1. ordered In₀.₅Al₀.₅N (#122), Sn_In, biaxially strained by +1.2% in the ordered crystal's own (001) plane, 1 out of 8: GGA-PBEsol cell length a 4.756 Å, unit-cell parameter c 9.117 Å, mean dopant-site bond length (CN = 4) 2.136 Å, per-atom volume change ΔV/V0 0.587 %
2. Remeika phase La₃Co₄Sn₁₃: GGA-PBEsol cell length a 9.548 Å; vs experiment: a = 9.636 Å (300 K, powder XRD)
3. hcp Cd (P63/mmc): GGA-PBEsol cell length a 2.921 Å, unit-cell parameter c 5.688 Å; vs experiment: a = 2.979, c = 5.616 Å (hcp, 293 K)
4. Hg2SSe (P3m1), Ga substituting for Hg (site 3 of 6), 1 in 18: GGA-PBEsol cell length a 4.254 Å, unit-cell parameter c 20.72 Å, mean dopant-site bond length (CN = 4) 2.338 Å, per-atom volume change ΔV/V0 -0.678 %
5. ordered W₀.₅Mo₀.₅Te₂, two-dimensional crystal: GGA-PBEsol cell length a 3.494 Å, b-axis length 6.052 Å, average nearest-neighbor distance 2.708 Å, separation of the outermost nuclei along the surface normal 3.618 Å, average distance from Te to its 3 nearest neighbors 2.709 Å
6. ordered In₀.₂₅Ga₀.₇₅Se₀.₂₅S₀.₇₅ (#156): PBE+D3(BJ) cell length a 3.702 Å, unit-cell parameter c 15.87 Å, mass density 4.400 g/cm³, average nearest-neighbor distance 2.425 Å, average distance from Se to its 3 nearest neighbors 2.456 Å
7. Pd1 Pt1 Si1 (#119), Ag_Pd, 1 out of 8: GGA-PBE cell length a 4.072 Å, unit-cell parameter c 5.736 Å, mean dopant-site bond length (CN = 4) 2.545 Å, per-atom volume change ΔV/V0 0.985 %
8. ordered Ge₀.₂₅Si₀.₇₅O₂ (#65), N_O (site 3 of 3), x_N = 12.5%: GGA-PBE cell length a 6.091 Å, b-axis length 6.139 Å, unit-cell parameter c 5.560 Å, mean dopant-site bond length (CN = 3) 1.848 Å, per-atom volume change ΔV/V0 1.506 %
9. HfTi2N3 (I4/mmm): GGA-PBEsol cell length a 3.058 Å, unit-cell parameter c 12.99 Å, mass density 8.649 g/cm³, average nearest-neighbor distance 2.089 Å, shortest nearest-neighbor distance 2.052 Å
10. cubic antiperovskite Li₃OBr: GGA-PBEsol cell length a 3.938 Å; vs experiment: a = 4.02 Å (antiperovskite)
11. Ti3AlN4 (P3m1): GGA-PBEsol cell length a 3.200 Å, unit-cell parameter c 10.41 Å
12. Ti2GeSi3 (C2): GGA-PBEsol cell length a 4.821 Å, b-axis length 8.264 Å, unit-cell parameter c 4.911 Å
13. ordered In₀.₅Ga₀.₅Se₀.₇₅Te₀.₂₅ (#156), I_Se (site 3 of 3), 1 out of 12: PBE+D3(BJ) cell length a 3.994 Å, unit-cell parameter c 16.53 Å, mean dopant-site bond length (CN = 3) 2.961 Å, per-atom volume change ΔV/V0 1.837 %
14. As1 Br3 Y2 (#123), Sn_As, 1 out of 4: GGA-PBEsol cell length a 5.750 Å, unit-cell parameter c 5.495 Å, mean dopant-site bond length (CN = 4) 3.060 Å, per-atom volume change ΔV/V0 2.352 %
15. Al1 As2 Ga2 Sb1 (#44), In_Ga (next to 4 As), 1 out of 10: GGA-PBEsol cell length a 4.139 Å, b-axis length 4.139 Å, unit-cell parameter c 17.57 Å, mean dopant-site bond length (CN = 4) 2.632 Å, per-atom volume change ΔV/V0 1.406 %
16. TaSiC2 (P3m1): GGA-PBE cell length a 3.221 Å, unit-cell parameter c 11.02 Å
17. Al3 Ga2 N1 P4 (#8): GGA-PBEsol cell length a 12.30 Å, b-axis length 3.706 Å, unit-cell parameter c 9.105 Å, mass density 3.323 g/cm³, average nearest-neighbor distance 2.186 Å, lattice parameter β (conventional cell) 120.4 degrees
18. Pt3 S2 Se4 (#12): PBE+D3(BJ) cell length a 6.408 Å, b-axis length 11.10 Å, unit-cell parameter c 4.868 Å
19. ScPb2NbO6 (Amm2): GGA-PBE cell length a 8.110 Å, b-axis length 5.889 Å, unit-cell parameter c 6.023 Å
20. Sr2HfO4 (P42/ncm): GGA-PBEsol cell length a 5.792 Å, unit-cell parameter c 12.49 Å
21. Al2 O3 (#148), Ge_Al (site 2 of 3), x_Ge = 6.25%: GGA-PBE cell length a 4.871 Å, unit-cell parameter c 13.87 Å, mean dopant-site bond length (CN = 6) 2.072 Å, per-atom volume change ΔV/V0 3.205 %
22. In3 Mg1 (#221), Cd_Mg, 1 out of 8: GGA-PBE cell length a 4.670 Å, mean dopant-site bond length (CN = 12) 3.319 Å, per-atom volume change ΔV/V0 0.599 %
23. Cl2 O2 Ti1 Zn1, two-dimensional crystal: GGA-PBE cell length a 3.368 Å, b-axis length 3.737 Å, average nearest-neighbor distance 2.106 Å, separation of the outermost nuclei along the surface normal 5.420 Å, average distance from Zn to its 6 nearest neighbors 2.293 Å
24. CdI2-type SnSe₂: r2SCAN+D3(BJ) cell length a 3.826 Å, unit-cell parameter c 6.221 Å; vs experiment: a = 3.811 Å (CdI2 type (C6))